First-principles data

## monoclinic GeSi2N4 (space group P2_1/m, #11), neutral Si monovacancy (site 1 of 2), 28-atom supercell
SCAN results
maximum spin magnetic moment on a single atom: 0.767 μ_B

## A15 Mo3Ga, Zn incorporated on the Ga sublattice, with 12.5% zinc
PBE results
density of states N(E) averaged over approximately E_F ± 0.4 eV: 0.459 states/eV per atom

## orthorhombic AgCuAl (space group Imm2, #44)
PET-OMat-S (machine-learned potential) results
atomic volume: 15 Å3/atom

## MnP-type PdGe (space group Pnma, #62)
r²SCAN results
remark: doubtful: it includes the strain energy of another functional's geometry
formation energy from the elements: -0.4 eV/atom

## trigonal Al4Te2SeS (space group P3m1, #156), Sn incorporated on the Al sublattice (site 2 of 4), sublattice concentration 1/16
PBE+D3(BJ) results
remark: doubtful
net μ_spin per cell: 0.093 μ_B
maximum spin magnetic moment on a single atom: 0.010 μ_B

## TiO2(B)
PET-OMat-S+D3(BJ) (machine-learned potential) results
atomic volume: 12 Å3/atom
experiment: TiO2 (P42/mnm): volume 10.38 Å³/atom (diffraction)

## cubic Laves phase TaCo2, Pt incorporated on the Co sublattice, sublattice concentration 1/16
PBE results
unit-cell parameter a: 6.764 Å
mean dopant–neighbour distance over the 6 closest atoms: 2.475 Å
per-atom volume change ΔV/V_0: 2.087 %

## hexagonal MoSeTe (space group P-6m2, #187), neutral Se-on-Mo antisite defect (next to 6 Se), 24-atom supercell
rev-vdW-DF2 results
mean outward relaxation of the nearest neighbours around the defect: 0.121 Å
maximum displacement of a host atom from its unrelaxed position: 0.184 Å